Computed values

C14 TiCr2 in #194, at a pressure of 3 GPa | r2SCAN+rVV10 | DOS within ~0.4 eV of E_F 0.654 states/eV per atom
Fe2Rh8Zn2SnPb3 in #139 | HSE06 (remark: doubtful: the run may have ended in a false, metastable or unconverged electronic or spin state) | DOS within ~0.4 eV of E_F 0.308 states/eV per atom | spin polarisation near the Fermi level -33.44 % | largest local magnetic moment (spin contribution) 3.649 μ_B
antimony pentoxide in #55 | PBEsol | DOS within ~0.4 eV of E_F 0.112 states/eV per atom | energy relative to the C2/c phase 78.00 meV per atom
Cu2CdSiS4 in #39 | PBEsol | DOS within ~0.4 eV of E_F 0.218 states/eV per atom | ΔE vs. I-42m order 120.8 meV per atom
Ge5C7 in #8, biaxial ε_∥ = -2.4%, (001) plane | r2SCAN | DOS within ~0.4 eV of E_F 0.181 states/eV per atom | average in-plane stress (tensile positive) -8.754 GPa
Hf3Si4C2Ge5 in #160 | LDA | DOS within ~0.4 eV of E_F 0.461 states/eV per atom
intermetallic Mn3Cu in #59 | r2SCAN (remark: doubtful) | DOS within ~0.4 eV of E_F 0.768 states/eV per atom | spin polarisation near the Fermi level -33.56 % | largest local magnetic moment (spin contribution) 2.919 μ_B
intermetallic Co2Cu5Ni5 in #12, biaxial ε_∥ = -0.75%, (001) plane | PBEsol (remark: doubtful: the average over energy may be far from the value at the Fermi level itself, and can even change the other way) | DOS within ~0.4 eV of E_F 1.081 states/eV per atom
In8Bi2AsP3 in #6 | PBEsol+D3(BJ) | DOS within ~0.4 eV of E_F 0.372 states/eV per atom
CuS2C2O6Cl6 in #2 | mBEEF | DOS within ~0.4 eV of E_F 0.215 states/eV per atom
TaWSSe3 in #164, at a pressure of 8 GPa | vdW-DF2 | DOS within ~0.4 eV of E_F 0.364 states/eV per atom
W3CrMn8 in P3m1 | WC | DOS within ~0.4 eV of E_F 1.310 states/eV per atom
cobalt silicide Co5Si in #65, magnetic ordering: ferromagnetic | r2SCAN | DOS within ~0.4 eV of E_F 0.866 states/eV per atom | spin polarisation near the Fermi level -62.99 % | largest local magnetic moment (spin contribution) 1.724 μ_B
strontium lanthanum copper germanide SrLaCu2Ge12 in #139, (100)-plane biaxial strain: +1%, cell clamped out of plane | GAM | DOS within ~0.4 eV of E_F 0.443 states/eV per atom
Ga3Al5N7As in #156 | r2SCAN | DOS within ~0.4 eV of E_F 0.066 states/eV per atom
cobalt nickel ruthenium germanide CoNi4Ru2Ge4 in #156 | AM05 | DOS within ~0.4 eV of E_F 0.825 states/eV per atom
intermetallic Au3CoSn3 in #148 | PBEsol | DOS within ~0.4 eV of E_F 0.551 states/eV per atom | spin polarisation near the Fermi level -29.60 % | largest local magnetic moment (spin contribution) 1.275 μ_B
La10Ag8ZnAu in I4/mmm | HSE06 | DOS within ~0.4 eV of E_F 0.777 states/eV per atom
intermetallic LaCoNiGa5 in #15 | HSE12 | DOS within ~0.4 eV of E_F 0.270 states/eV per atom
Ag5PdAl9 in R3, +2.4% biaxial strain in the (10-10) plane | HSE06 | DOS within ~0.4 eV of E_F 0.245 states/eV per atom
copper germanium selenide in #43 | PBEsol | DOS within ~0.4 eV of E_F 0.183 states/eV per atom
titanium aluminum nitride TiAlN2 in #59 | HSE06 | DOS within ~0.4 eV of E_F 0.236 states/eV per atom
Zr3PtPdNiGa3 in #189 | PBEsol | DOS within ~0.4 eV of E_F 0.428 states/eV per atom
intermetallic Nb2NiAl3 in #194, biaxial ε_∥ = +2.4%, (10-10) plane | AM05 | DOS within ~0.4 eV of E_F 0.544 states/eV per atom
Sr2CuNiO3Se in P4/nmm | r2SCAN+rVV10 | DOS within ~0.4 eV of E_F 0.347 states/eV per atom | spin polarisation near the Fermi level 26.05 % | largest local magnetic moment (spin contribution) 1.064 μ_B
tantalum niobium cobalt phosphide TaNb3Co4P4 in #6, at a pressure of 9 GPa | TPSS | DOS within ~0.4 eV of E_F 0.676 states/eV per atom
Sn3Ge2Pb7 in #156 | revTPSS | DOS within ~0.4 eV of E_F 0.250 states/eV per atom
gold zinc arsenide AuZnAs in #216 | r2SCAN | DOS within ~0.4 eV of E_F 0.276 states/eV per atom
AlB2-type CrB2 in P6/mmm, +1% uniaxial strain along [0001], other dimensions held | PBEsol | DOS within ~0.4 eV of E_F 0.691 states/eV per atom | largest local magnetic moment (spin contribution) 1.176 μ_B | total energy per atom referenced to zero strain 0.755 meV per atom | uniaxial stress (+ tensile, − compressive) 3.889 GPa; vs experiment: unstrained CrB2 (hexagonal C32 (AlB2-type), P6/mmm): ordered moment = 0.5 μB (single crystal, for Cr, neutron scattering)
intermetallic U2RuGa8 in #123 | mBEEF (remark: not the ground state) | DOS within ~0.4 eV of E_F 0.850 states/eV per atom | spin polarisation near the Fermi level 38.14 %
intermetallic V4Pd4AgAu3 in #5, biaxial ε_∥ = +0.5%, (001) plane | PBEsol (remark: doubtful) | DOS within ~0.4 eV of E_F 0.805 states/eV per atom | largest local magnetic moment (spin contribution) 0.846 μ_B | total energy per atom referenced to zero strain 0.501 meV per atom | average in-plane stress (tensile positive) 1.182 GPa
intermetallic Ir3CuAl4 in #123 | vdW-DF-C09 | DOS within ~0.4 eV of E_F 0.219 states/eV per atom